Computed values

Q: What does PBE+D3(BJ) give for ordered ZrS1.5Se0.5 in P3m1, no. 156?
A: The V/N is 22.8 Å³ per atom.

Task: estimate the DFT-PBE result for ZrPbS3 in Pnma, no. 62 (biaxially strained by -2.4% in the (010) plane).
Answer: V/N 24.1 Å³ per atom
Measurements on unstrained ZrPbS3 (Pnma) find a volume of 23.63 Å³/atom (diffraction).

Q: What does DFT-PBEsol give for MgZr in Pm-3m, no. 221?
A: The V/N is 21.2 Å³ per atom.

Q: What does SevenNet-l3i5 (machine-learned potential) give for Ti2Zr3HfN6 in P-3m1, no. 164 (uniaxially strained by +2% along [11-20])?
A: The V/N is 11.4 Å³ per atom.

Task: estimate the DFT (LDA) result for carbon dioxide (CO2) in P6_3/mmc, no. 194.
Answer: V/N 10.5 Å³ per atom
In the lab, CO2 (Pa-3) shows a volume of 14.82 Å³/atom (150 K, diffraction).

Q: What does DFT (LDA) give for ScCdS2Cl in P2/m, no. 10?
A: The V/N is 21.2 Å³ per atom.

Task: estimate the DFT-PBEsol result for Ti3ScN in Pm-3m (at 1.5 GPa).
Answer: V/N 14.7 Å³ per atom

Q: What does PBE+D3(BJ) give for CuPt-ordered Ga0.5Al0.5As?
A: The V/N is 22.9 Å³ per atom.

Task: estimate the DFT-PBE result for InLiO in P4222 (at 6 GPa).
Answer: V/N 15.6 Å³ per atom

Task: estimate the rigid-ion Morse (force field) result for ordered Zr0.25Ti0.75O2 in C222, no. 21 (biaxially strained by +1.6% in the (010) plane).
Answer: V/N 12.3 Å³ per atom

Task: estimate the DFT-PBE result for tungsten mononitride (WN) in P6_3mc, no. 186.
Answer: V/N 11.9 Å³ per atom
Experiment gives WN (P-6m2) a volume of 10.23 Å³/atom (diffraction).

Q: What does MACE-MPA-0 (machine-learned potential) give for anatase-type ZrO2 in I41/amd?
A: The V/N is 15.0 Å³ per atom.
Measurements on ZrO2 (P21/c) find a volume of 11.74 Å³/atom (diffraction).

Task: estimate the PBE+D3 result for Ba2PbSnO6 in I4/m (at 6 GPa).
Answer: V/N 14.6 Å³ per atom

Task: estimate the DFT-PBE result for InAuGd in P-62m, no. 189.
Answer: V/N 23.8 Å³ per atom
Measurements on InAuGd (P-62m) find a volume of 22.73 Å³/atom (diffraction).

Q: What does DFT-r2SCAN give for MoTi4C2N3 in R3m, no. 160?
A: The V/N is 9.9 Å³ per atom.

Q: What does PET-OMat-S (machine-learned potential) give for AgZn2Sr in P4/mmm, no. 123?
A: The V/N is 22.6 Å³ per atom.

Q: What does CHGNet 0.3.0 (machine-learned potential) give for iron diboride (FeB2) in P6/mmm, no. 191 (uniaxially strained by +1.2% along [0001])?
A: The V/N is 7.3 Å³ per atom.
Experimentally, unstrained FeB2 (P6/mmm) has a volume of 8.12 Å³/atom (diffraction).

Q: What does PET-OMat-S (machine-learned potential) give for tetragonal barium peroxide in I4/mmm, no. 139 (uniaxially strained by +1% along [100])?
A: The V/N is 17.3 Å³ per atom.
In the lab, unstrained BaO2 (I4/mmm) shows a volume of 16.33 Å³/atom (diffraction).

Task: estimate the SevenNet-0 (machine-learned potential) result for Mn2LiNaO4 in Pmm2, no. 25.
Answer: V/N 10.7 Å³ per atom

Q: What does BLYP give for cubic BaZrO3 in Pm-3m (at 5 GPa)?
A: The V/N is 15.1 Å³ per atom.
In experiments on BaZrO3 (Pm-3m) at ambient pressure, the volume is 14.73 Å³/atom (diffraction).

Q: What does LAK give for TiGeO4 in F-43m, no. 216?
A: The V/N is 23.3 Å³ per atom.

Task: estimate the optB88-vdW result for Al6CuRu2 in C2/m, no. 12 (under an applied pressure of 5 GPa).
Answer: V/N 13.8 Å³ per atom

Task: estimate the GFN1-xTB (tight binding) result for SnSi5 in C2/m, no. 12 (biaxially strained by -1.5% in the (100) plane).
Answer: V/N 22.9 Å³ per atom

Task: estimate the DFT-r2SCAN result for NbTa5N6 in Cm, no. 8 (under an applied pressure of 5 GPa).
Answer: V/N 11.3 Å³ per atom